Simulation summary

compound  space group  case  functional  remark  result  lab value
CaInI3  Cmcm  -  WC  doubtful: it includes the strain energy of another functional's geometry  formation enthalpy -1.30 eV atom⁻¹  -
tetragonal FeInAl₂  No. 139  -  r2SCAN  -  magnetization M 0.69 μ_B/atom  -
zinc blende AlP  No. 216  +2% uniaxial deformation along [110]  DD-r²SCANH  -  computed smallest valence-to-conduction band gap at the same k-point 4.363 eV  unstrained AlP (zincblende, F-43m): smallest direct gap = 3.62 eV (300 K, excitonic gap, photoluminescence)
tetragonal Mg₂SiS₄  No. 121  -  PBEsol  without LO-TO splitting  maximum zone-center phonon frequency (no LO-TO splitting) 532 cm⁻¹  -
rhombohedral Au₂GaSb  No. 160  -  rev-vdW-DF2  -  near-Fermi-level density of states (DOS, window half-width ≈ 0.2 eV) 0.362 states/eV per atom; avg. Fermi velocity v_F 9.913 10⁵ m/s  -
tetragonal KCd₄Sb₃  No. 123  -  MACE-MPA-0 (machine-learned potential)  -  bulk modulus 21 GPa  -
Cs2TaNbO6  Amm2  -  PBEsol  -  harmonic mean of the directional hole effective masses 1.847 m_e  -
Mo  -  -3% uniaxial deformation along [001]  r2SCAN  -  near-Fermi-level density of states (DOS, window half-width ≈ 0.2 eV) 0.585 states/eV per atom; avg. Fermi velocity v_F 8.332 10⁵ m/s; Drude plasma energy ħω_p averaged over directions 8.785 eV; Drude ħω_p (ab-plane component) 8.722 eV; Drude plasma energy ħω_p along the c axis 8.909 eV; ρ_0λ averaged over transport directions 6.115 10⁻¹⁶ Ω m²  Mo (Im-3m): product of resistivity and mean free path = 7.7 10⁻¹⁶ Ω m² (film, 295 K, by Fuchs' model, Fuchs-Sondheimer fit of resistivity against thickness); unstrained Mo (Im-3m): plasma energy = 5.78 eV (from infrared Drude fit, optical), plasma energy = 7.46 eV (Drude fit by eye to infrared optical constants), plasma energy = 7.2 eV (295 K, Drude fit)
tetragonal Rb₂TeCl₄I₂  No. 87  in the Cs₂TeCl₄I₂ lattice  PBEsol  -  computed smallest valence-to-conduction band gap at the same k-point 2.072 eV  -
orthorhombic W₃Mo  No. 63  -  PBEsol  -  computed bandgap 0.00 eV  -
monoclinic K₃Al₂GaSb₃H₃  No. 8  -  PBEsol  -  polycrystalline transverse sound velocity 2.205 km/s; Θ_D (elastic) 248.2 K  -
tetragonal Pb₂TiHfO₆  No. 99  -  PBEsol+U  -  computed bandgap 1.99 eV  -
rhombohedral AuSiAs  No. 160  -3% uniaxial deformation along [112̄0]  PET-OMAD-S (machine-learned potential)  -  average volume per atom 21.7 A^3/atom  -
tetragonal Sr₂CuInO₃S  No. 129  -0.8% biaxial strain parallel to (001)  PBEsol  -  computed bandgap 0.75 eV  unstrained Sr2CuInO3S (P4/nmm): band gap = 2.29 eV (powder, diffuse reflectance)
orthorhombic Bi₂OSe₂  No. 36  -  PBEsol  -  formation enthalpy -0.64 eV atom⁻¹  -
CrSi2-type TaGe₂  -  -  rSCAN  -  average volume per atom 16.0 A^3/atom  volume = 15.79 Å³/atom (diffraction)